orthorhombic Ag<sub>8</sub>SnSe<sub>6</sub>
functional: AM05
remark: it relaxed far from the starting structure
V/N: 22.5 Å^3/atom
experiment: volume = 22.80 Å³/atom (diffraction)

iron aluminate spinel
functional: r²SCAN+D4
V/N: 9.5 Å^3/atom
experiment: volume = 9.69 Å³/atom (diffraction)

wolframite indium niobate
functional: PBEsol
V/N: 12.1 Å^3/atom
experiment: volume = 11.96 Å³/atom (diffraction)

Pd2Al [Pnma]
functional: PET-MAD (a learned potential that was trained on r²SCAN), at its own relaxed structure and not DFT's
V/N: 14.3 Å^3/atom

orthorhombic cesium lead bromide [Pnma]
functional: PBE
V/N: 41.9 Å^3/atom
experiment: volume = 39.83 Å³/atom (diffraction)

C15 LuRh<sub>2</sub>
functional: rev-vdW-DF2
V/N: 17.0 Å^3/atom
experiment: volume = 16.58 Å³/atom (diffraction)

hexagonal Sc<sub>5</sub>Ge<sub>3</sub> [P6<sub>3</sub>/mcm]
functional: BEEF-vdW
V/N: 20.3 Å^3/atom

CsYCdSe3 [Cmcm]
functional: rVV10
V/N: 31.9 Å^3/atom
experiment: volume = 30.91 Å³/atom (153 K, diffraction)

empressite (AgTe)
functional: HSEsol
V/N: 25.4 Å^3/atom
experiment: volume = 25.74 Å³/atom (diffraction)

hafnium indium carbide MAX phase
functional: B3LYP
V/N: 18.1 Å^3/atom

orthorhombic cesium hydroxide [Cmc2<sub>1</sub>]
functional: PET-OMATPES (a learned potential that was trained on r²SCAN), at its own relaxed structure and not DFT's
V/N: 18.5 Å^3/atom

monoclinic K<sub>2</sub>CuIn<sub>3</sub>Se<sub>6</sub> [C2/c]
functional: PBE0
V/N: 29.9 Å^3/atom
experiment: volume = 28.88 Å³/atom (293 K, diffraction)

orthorhombic cadmium orthosilicate [Fddd]
functional: vdW-DF-cx
V/N: 12.5 Å^3/atom

magnetite (ferroferric oxide) [Fd-3m]
functional: r2SCAN
V/N: 10.4 Å^3/atom
experiment: volume = 10.57 Å³/atom (diffraction)

orthorhombic erbium monosilicide [Cmcm]
functional: PBEsol
V/N: 20.3 Å^3/atom
experiment: volume = 20.49 Å³/atom (diffraction)

antifluorite beryllium carbide
functional: PBE0
V/N: 6.7 Å^3/atom
experiment: volume = 6.77 Å³/atom (diffraction)

hexagonal Pr<sub>3</sub>Ga<sub>3</sub>Ge<sub>2</sub>O<sub>10</sub>S<sub>3</sub> [P-62c]
functional: PBE+D3
V/N: 15.7 Å^3/atom

trigonal CaZn<sub>2</sub>N<sub>2</sub> [P-3m1]
functional: r²SCAN0
V/N: 12.1 Å^3/atom

1T-hafnium ditelluride [P-3m1]
functional: PBE+D3
V/N: 28.8 Å^3/atom

orthorhombic PbVO<sub>2</sub>(SeO<sub>3</sub>)F [Pbca]
functional: optB86b-vdW
V/N: 14.4 Å^3/atom
experiment: volume = 14.46 Å³/atom (293 K, diffraction)

chalcopyrite zinc tin arsenide
functional: HSE06
V/N: 25.5 Å^3/atom
experiment: volume = 25.04 Å³/atom (diffraction)

rock-salt samarium monosulfide, valence configuration includes 4f
functional: revPBE
V/N: 25.4 Å^3/atom
experiment: volume = 23.15 Å³/atom (diffraction)

rock-salt SrSe [Fm-3m]
functional: BEEF-vdW
V/N: 31.9 Å^3/atom
experiment: volume = 30.23 Å³/atom (diffraction)

C14 HfMn<sub>2</sub>
functional: vdW-DF2
V/N: 14.8 Å^3/atom
experiment: volume = 14.79 Å³/atom (diffraction)

gray As [R-3m]
functional: vdW-DF-cx
V/N: 21.2 Å^3/atom
experiment: volume = 21.33 Å³/atom (78 K, diffraction)

cubic Ru<sub>3</sub>Sn<sub>7</sub> [Im-3m]
functional: HSEsol
V/N: 19.9 Å^3/atom
experiment: volume = 20.46 Å³/atom (293 K, diffraction)

rock-salt SrO [Fm-3m]
functional: PBEsol
V/N: 16.8 Å^3/atom
experiment: volume = 17.01 Å³/atom (diffraction)

CsCl-type MgAg
functional: HSE06
V/N: 18.4 Å^3/atom
experiment: volume = 18.16 Å³/atom (diffraction)

rhombohedral NaInSe<sub>2</sub> [R-3m]
functional: AM05
V/N: 24.1 Å^3/atom
experiment: volume = 23.79 Å³/atom (diffraction)

NbAu2 [P6/mmm]
functional: r²SCAN+D4
V/N: 17.1 Å^3/atom
experiment: volume = 16.89 Å³/atom (diffraction)

monoclinic Tl<sub>2</sub>BiP<sub>2</sub>S<sub>7</sub> [C2/c]
functional: PBEsol
V/N: 25.3 Å^3/atom
experiment: volume = 25.30 Å³/atom (175 K, diffraction)

cubic CeRh<sub>3</sub> [Pm-3m]
functional: MS2
V/N: 16.0 Å^3/atom
experiment: volume = 16.28 Å³/atom (diffraction)